Computed values

compound, space group, method, volume [Å³ per atom], expt.
SnNbS₂, "P6₃/mmc, #194", DFT (r2SCAN), 21.1, volume = 20.78 Å³/atom (diffraction)
NaInSn₂, "P2₁2₁2₁, #19", DFT (r2SCAN), 30.0, -
CsSbO₂, "C2/c, #15", DFT (r2SCAN), 24.1, -
hexagonal LiBH₄, "P6₃mc, #186", DFT (r2SCAN), 9.1, -
Sc₄PdZn₃, "Im3̄m, #229", DFT (r2SCAN), 18.3, -
NaCuNi₂F₇, "C2/c, #15", r2SCAN+U+rVV10, 11.4, -
Mg₇Pt₂Au₂, "Imm2, #44", DFT (r2SCAN), 18.2, -
In₂GeI₈, "C2/m, #12", r2SCAN+rVV10, 41.5, -
SrLaTe₂, "R3̄m, #166", DFT (r2SCAN), 35.6, -
KLi₂FeO₃, "Cmcm, #63", DFT (r2SCAN), 12.0, -
Y₃Fe₄Al₂, "P1̄, #2", DFT (r2SCAN), 17.9, -
Cu₄Te₃S, "Pmn2₁, #31", r2SCAN+rVV10, 22.3, -
Nb₄AlC₂, "P6₃/mmc, #194", DFT (r2SCAN), 14.4, -
SrCa(O2)2, C2/m, DFT (r2SCAN), 13.0, -
Ba2Ca2P2O, I4/mmm, r2SCAN+rVV10, 25.4, -
RaHfO₃, "Pm3̄m, #221", DFT (r2SCAN), 15.0, -
CaGeN, C2/m, DFT (r2SCAN), 17.2, -
Hf₆Co₈Be₁₅, "Fm3̄m, #225", DFT (r2SCAN), 11.4, -
ZrMn₆Sn₆, "P6/mmm, #191", DFT (r2SCAN), 18.8, -
uzonite (As₄S₅), -, HSE06+D3, 23.7, volume = 25.16 Å³/atom (diffraction)
Ti₃O₂, "R3̄c, #167", DFT (r2SCAN), 11.1, -
Co₅Sn₇, "I4mm, #107", DFT (r2SCAN), 17.7, -
stibioclaudetite (SbAsO₃), -, r2SCAN+rVV10, 15.9, volume = 16.33 Å³/atom (diffraction)
CaAl₂O₄, "P2₁, #4", DFT (r2SCAN), 12.8, CaAl2O4 (P21/c): volume = 12.73 Å³/atom (diffraction)
PrOs, "Pnma, #62", DFT (r2SCAN), 25.9, -
K2HgGeTe4, I-42m, r2SCAN+rVV10, 32.7, -
K₂MnS₂, "Ibam, #72", DFT (r2SCAN), 26.7, volume = 27.06 Å³/atom (diffraction)
PdInSb, "P4₂/mmc, #131", r2SCAN+rVV10, 22.4, -
CrTi₂O₅, "P1̄, #2", r2SCAN+U, 10.6, CrTi2O5 (C2/c): volume = 10.37 Å³/atom (diffraction)
BaAl2SiS6, P1, hybrid DFT (HSE06), 23.2, -
BiScO4, Cmmm, DFT (r2SCAN), 12.9, -
Na₃Au₃Bi₂, "R3̄m, #166", r2SCAN+rVV10, 25.1, -